- tetragonal Pd8SeS [P-4], -1.6% axial strain in the [100] direction: PBEsol computed E_gap 0.0 eV
- trigonal Zn6S4SeTe [P3m1]: HSE06 computed E_gap 1.2 eV
- SrCuCd2F8 [Cmmm]: PBEsol+DMFT computed E_gap 5.9 eV
- monoclinic Sr2YScPd4Zn4 [C2/m]: HSE06 computed E_gap 0.0 eV
- full-Heusler Co2FeGa: MGGAC computed E_gap 0.0 eV [experiment: band gap 0 eV (metallic, no gap)]
- rhombohedral Cd3Be5Te8 [R3m]: PBEsol computed E_gap 1.1 eV
- orthorhombic Ge2N2O [Imm2], +2% biaxial strain in (100), no Poisson relaxation: HSE06@PBE computed E_gap 3.9 eV
- monoclinic Cu2B2S3Se [Pc]: HSE06 computed E_gap 2.6 eV
- orthorhombic ScFeC2 [Amm2], ε_biax = -0.8% in the (001) plane: HISS computed E_gap 0.0 eV
- orthorhombic K8NaLi3As4 [Imm2]: GW (G0W0 from r2SCAN) computed E_gap 1.1 eV
- trigonal Sn2S3Te [P3m1], +3% strain along [1-100], no Poisson relaxation: rev-vdW-DF2 computed E_gap 0.0 eV
- SnF4 [C2/c]: M11 computed E_gap 11.3 eV
- C4H6N2O2Ge [Pmmn]: rVV10 computed E_gap 4.7 eV
- hexagonal Co3Cu [P-6m2], ε_biax = +0.8% in the (0001) plane: LDA computed E_gap 0.0 eV
- rhombohedral In3GaGe4O14 [R-3m]: r2SCAN computed E_gap 1.9 eV
- tetragonal YRh2P2 [P4/nmm], -2% axial strain in the [001] direction: EV93 computed E_gap 0.0 eV
- tetragonal La2Y4Li5Ag [I4/mmm]: r2SCAN computed E_gap 0.0 eV
- monoclinic CCl3F3Si [C2/m], +0.8% axial strain in the [100] direction: r2SCAN0 computed E_gap 9.0 eV
- trigonal Hf3Ti2Se7Te3 [P3m1], lattice parameters set to Hf3Zr2Se7Te3 values: HSE06+D3(BJ) computed E_gap 0.0 eV
- monoclinic SnPt2Se6 [C2/m], +1% axial strain in the [010] direction: Hartree-Fock computed E_gap 5.8 eV
- Ba2NiI [P21/m]: r2SCAN computed E_gap 0.0 eV
- cubic K2TeCl6 [Fm-3m]: PBEsol computed E_gap 2.4 eV
- tetragonal Nb4Ru4CN3 [I4mm]: HSE06 computed E_gap 0.0 eV
- cubic CuRuFeAl [F-43m]: PBEsol+SOC computed E_gap 0.0 eV